DFT results

crystal  space group  measured  theory  calculated bandgap energy [eV]
ScVO4  C2/m  ScVO4 (I41/amd): optical gap = 3.49 eV (77 K, lowest band of the luminescence excitation spectrum)  LDA  2.32
wurtzite CdS  P63mc  band gap = 2.42 eV (hexagonal)  LDA  0.85